Simulation summary

crystal & space group & system & method & remark & formation enthalpy [eV/atom] & measured \\
\hline
K2AgTaS4 & Fddd & - & PBE & - & -1.04 & - \\
BaCu$_3$Mn$_4$O$_{12}$ & #204 & - & PBE+U & - & -1.67 & - \\
O$_2$Sc$_2$Se & #139 & - & LDA & - & -3.20 & - \\
Ag3Zn3Ge2 & Pmm2 & - & PBEsol & doubtful: it includes the strain energy of another functional's geometry & 0.09 & - \\
ordered MnSe$_{0.5}$Te$_{0.5}$ & #99 & - & LDA & - & -0.12 & - \\
As$_2$In$_3$Sb & #8 & ordering with Cm symmetry, 50% of pairs unlike & r2SCAN & doubtful: it includes the strain energy of another functional's geometry & -0.33 & - \\
CN$_2$NbTa$_2$ & #46 & - & PBE & - & -0.91 & - \\
Ba$_4$CdMgSn$_2$ & #166 & - & LDA & doubtful: it includes the strain energy of another functional's geometry & -0.47 & - \\
Ni$_3$RuSi$_4$ & #146 & - & optB88-vdW & doubtful: it includes the strain energy of another functional's geometry & -0.38 & - \\
CuIn$_2$Sn & #156 & - & PBE & - & 0.10 & - \\
InPd & #166 & - & revPBE & doubtful: it includes the strain energy of another functional's geometry & -0.33 & InPd (Pm-3m): formation enthalpy -122.8 kJ/mol (powder, 320 K, liquid-tin solution calorimetry) \\
Co$_2$Fe$_2$Ni & #107 & - & PBE & - & 0.01 & - \\
PdPtSi$_2$ & #6 & - & r2SCAN & - & -0.61 & - \\
HfO$_4$V & #166 & - & PBE & doubtful: it includes the strain energy of another functional's geometry & -2.70 & - \\
CrMoN$_2$ & #25 & - & rSCAN & doubtful: it includes the strain energy of another functional's geometry & -0.44 & - \\
O$_6$Pb$_2$RuTi & #123 & - & MACE-MPA-0 (machine-learned potential) & - & -1.76 & - \\
Ge$_9$Pb & #5 & - & r2SCAN & doubtful: it includes the strain energy of another functional's geometry & 0.36 & - \\
ordered Zr$_{0.5}$Ti$_{0.5}$Cl$_3$ & #162 & - & r2SCAN & doubtful: it includes the strain energy of another functional's geometry & -1.98 & - \\
ordered Zr$_{0.5}$Ti$_{0.5}$N & #166 & - & rSCAN & doubtful: it includes the strain energy of another functional's geometry & -1.95 & - \\
AuBi$_2$PdSn$_6$ & #5 & - & MACE-MPA-0 (machine-learned potential) & - & -0.13 & - \\
Ge3Si & C2/m & - & r2SCAN & doubtful: it includes the strain energy of another functional's geometry & 0.02 & - \\
BeBi2TiO6 & P4mm & - & PBE+D3(BJ) & - & -2.02 & - \\
AsGa$_3$P$_2$ & #156 & - & WC & - & -0.35 & - \\
Hg$_4$S$_2$SeTe & #8 & - & revPBE & - & -0.30 & - \\